Calculated properties

According to DD-RSH-CAM, a neutral Te vacancy in NaInSeTe [Cc] (32-atom cell) has a calculated max. energy gap near EF of 2.766 eV and a calculated energy separation between the highest filled and lowest empty states of 2.766 eV.
At the evGW0@r2SCAN level, Nb substituting for Cu (site 1 of 2) in Cu3PSe4 [Pmn21] (1 in 12) shows a calculated max. energy gap near EF of 0.280 eV and a calculated energy separation between the highest filled and lowest empty states of 0.280 eV. In experiments on undoped Cu3PSe4 (Pmn21), the band gap is 1.35 eV (optical band gap).
At the DD-RSH-CAM+SOC level, a neutral Cs-on-Au antisite in CsAuTe [Pmma] (24-atom cell) shows a calculated max. energy gap near EF of 2.635 eV and a calculated energy separation between the highest filled and lowest empty states of 2.635 eV.
At the hybrid DFT (HSE06) level, a Sb dopant on a Sn site in Ag2MnSnS4 [I-4, tetragonal] (site fraction 1/4) shows a calculated max. energy gap near EF of 0.479 eV, a calculated energy separation between the highest filled and lowest empty states of 0.399 eV, a total spin moment per cell of 1 μB and a maximum site-projected spin moment of 4.426 μB. Experiment gives undoped Ag2MnSnS4 (monoclinic) a band gap of 2.0 eV.
According to HISS, a B dopant on a Si site (site 1 of 2) in pseudowollastonite-type strontium metasilicate (site fraction 1/6) has a calculated max. energy gap near EF of 3.843 eV, a calculated energy separation between the highest filled and lowest empty states of 3.260 eV, a total spin moment per cell of 1 μB and a maximum site-projected spin moment of 0.385 μB.
According to LC-ωPBE, a neutral vacancy on the F sublattice in CaCrF6 [R-3, rhombohedral] (supercell of 32 atoms) (remark: doubtful) has a calculated max. energy gap near EF of 6.890 eV.
According to hybrid DFT (HSE06), a Co dopant on a Sc site in perovskite yttrium orthoscandate (site fraction 1/8) has a calculated max. energy gap near EF of 4.366 eV and a calculated energy separation between the highest filled and lowest empty states of 4.366 eV. Experimentally, YScO3 (amorphous) has a band gap of 6.0 eV (film).
According to r2SCANh, GeSe2 [I-42d] has a calculated max. energy gap near EF of 2.561 eV and a calculated energy separation between the highest filled and lowest empty states of 2.561 eV. Experiment gives GeSe2 (amorphous) an optical gap of 2.2 eV (optical absorption).
At the hybrid DFT (HSE06) level, NaSrLaF6 [P3, trigonal] shows a calculated max. energy gap near EF of 9.513 eV and a calculated energy separation between the highest filled and lowest empty states of 9.513 eV.
According to hybrid DFT (HSE06), B4PAsSb2 [Pmm2, orthorhombic] has a calculated max. energy gap near EF of 0.938 eV and a calculated energy separation between the highest filled and lowest empty states of 0.938 eV.
At the DD-r2SCANH level, a Se dopant on an O site (next to 1 Ge and 1 Si) in GeSiN2O [Pc, monoclinic] (site fraction 1/8) shows a calculated max. energy gap near EF of 4.674 eV and a calculated energy separation between the highest filled and lowest empty states of 4.674 eV.
At the hybrid DFT (HSE06) level, Sb substituting for Y (site 3 of 4) in Ba3Y4O9 [R3] (1 in 8) shows a calculated max. energy gap near EF of 3.410 eV and a calculated energy separation between the highest filled and lowest empty states of 3.410 eV. In experiments on undoped Ba3Y4O9 (R3), the band gap is 5.59 eV (powder, diffuse reflectance).